DFT results

SnGeO4 (P321), at 1 GPa | PBE0@PBE | calculated bandgap 4.71 eV
Zn2HgS3 (P3m1) | DFT-PBEsol | theoretical density 5.584 g/cc | average distance from each atom to its closest neighbor 2.362 Å | a 3.889 Å | cell length c 19.41 Å | mean Zn-site bond distance (CN = 4) 2.348 Å
As, two-dimensional crystal | HSE06@PBE | calculated Eg (direct) 2.790 eV
Ge8STe7 (Pmmm) | PET-OMAD-S (machine-learned potential) | B0 59 GPa
orthorhombic Zr₂PbBaO₆ (Pmm2), +3% (010) biaxial strain, out-of-plane dimension fixed | DFT-PBE | average distance from each atom to its closest neighbor 2.192 Å | shortest Ba nearest-neighbour distance 2.889 Å | distance from barium to the furthest atom in its first coordination sphere 3.252 Å
LiTaF3 (P63/mmc), -2.4% uniaxial strain along [1-100] | DFT-PBEsol | average transverse strain 1.058 %
LiNbO3-type MgSiO₃ | DFT-PBEsol (remark: without LO-TO splitting) | top zone-centre optical mode 831 cm^-1 [observed: MgSiO3 (R-3): highest zone-centre phonon 802 cm⁻¹ (powder, 293 K, Raman spectroscopy)]
Cr2AlNbS6 (R3) | DFT-HSE06 | net magnetic moment μ 0.40 Bohr magnetons per atom
β-Li₃PO₄, +1.5% biaxial strain parallel to (100) | DFT-PBE | cell volume per atom 10.1 Å3/atom [observed: unstrained Li3PO4 (Pmn21): volume 9.72 Å³/atom (diffraction)]
rhombohedral CrScO₃ (R3c) | DFT-PBE | net magnetic moment μ 0.60 Bohr magnetons per atom
CuPt-ordered InGaSb2 (R3m) | PET-OMat-S (machine-learned potential) (remark: without LO-TO splitting) | top zone-centre optical mode 193 cm^-1
beta-Sn | DFT-PBE | density of states within about 0.2 eV of the Fermi energy 0.469 states/eV per atom | mean Fermi speed 12.86 10⁵ m/s
Ta2GeTe (Imm2), -1.5% biaxial strain in the (010) plane | DFT-PBEsol | density of states within about 0.2 eV of the Fermi energy 0.245 states/eV per atom | mean Fermi speed 3.638 10⁵ m/s | strain energy Es 6.387 meV atom⁻¹ | average of the two in-plane principal stresses (tension taken as positive) -3.542 GPa
rhombohedral AlLaO₃, +2% biaxial strain parallel to (0001) | PET-OMat-S+D3(BJ) (machine-learned potential) (remark: without LO-TO splitting) | top zone-centre optical mode 714 cm^-1
CrS₂, two-dimensional crystal | DFT-HSE06 (remark: doubtful: this k-mesh is coarse for a metal) | electron work function 6.97 eV
trigonal ScBiAu₂O₄ (P3̄m1) | MACE-MPA-0 (machine-learned potential) | elastic tensor component C44 18.20 GPa | Poisson's ratio (Voigt–Reuss–Hill average) 0.375 | aggregate compressional wave velocity VP 3.841 km s⁻¹ | speed of sound (shear waves, polycrystal) 1.717 km s⁻¹ | θD^el 228.0 K
orthorhombic ZrGeO₄ (Cmmm) | PBE+U | CBM effective mass 0.36 m₀
hexagonal AlGaIn₂O₆ (P6̄m2) | DFT-PBEsol (remark: without LO-TO splitting) | top zone-centre optical mode 717 cm^-1
tetragonal CoFeB₂ (I4̄m2), -1.5% biaxial strain parallel to (001) | DFT (LDA) | net magnetic moment μ 0.36 Bohr magnetons per atom
rhombohedral Al₃GaPAs₃ (R3m) | PET-MAD-S 1.6 (machine-learned potential) | cell volume per atom 22.3 Å3/atom
tetragonal SnGe (I4̄m2), +0.8% biaxial strain parallel to (001) | DFT (LDA) | density of states within about 0.2 eV of the Fermi energy 0.125 states/eV per atom
Fe4CoO5 (I4/mmm) | DFT-PBEsol | net magnetic moment μ 1.90 Bohr magnetons per atom
rhombohedral InBi₂SbTe₆ (R3m), -1.2% biaxial strain parallel to (0001) | PBE+D3(BJ) | out-of-plane strain normal to (0001) 1.370 %
Pt2PdNiSi4 (Pm), -2% biaxial strain in the (100) plane | DFT-PBEsol | cell volume per atom 13.8 Å3/atom
monoclinic FeMo₃N₄ (P2/m), +1.5% uniaxial deformation along [010] | DFT-PBE | net magnetic moment μ 0.32 Bohr magnetons per atom
tetragonal PdLi₂Br₄ (P4/mmm) | PET-OMAD-S (machine-learned potential) | cell volume per atom 24.8 Å3/atom
orthorhombic Si₂N₂O (Imm2) | DFT-PBEsol | CBM effective mass 0.50 m₀
orthorhombic ZnMgO₂ (Pmn2₁) | DFT-r2SCAN | calculated Eg (direct) 2.212 eV [observed: ZnMgO2 (alloy, P63mc): band gap 4.5 eV (film)]
hexagonal SbVAs₂F₂ (P6̄m2), -1.5% biaxial strain parallel to (0001) | PBE+D3(BJ) | cell volume per atom 16.2 Å3/atom
ScInN2 (R-3m), +1% biaxial strain in the (0001) plane | DFT-PBEsol | cell volume per atom 12.0 Å3/atom
tetragonal NiMn₃N (P4̄m2), +2.4% biaxial strain parallel to (001) | AM05 | density of states within about 0.4 eV of the Fermi energy 0.896 states/eV per atom | maximum site-projected spin moment 2.530 μB
rhombohedral Co₃FeSe₈ (R3̄) | PET-OMat-S (machine-learned potential) | B0 110 GPa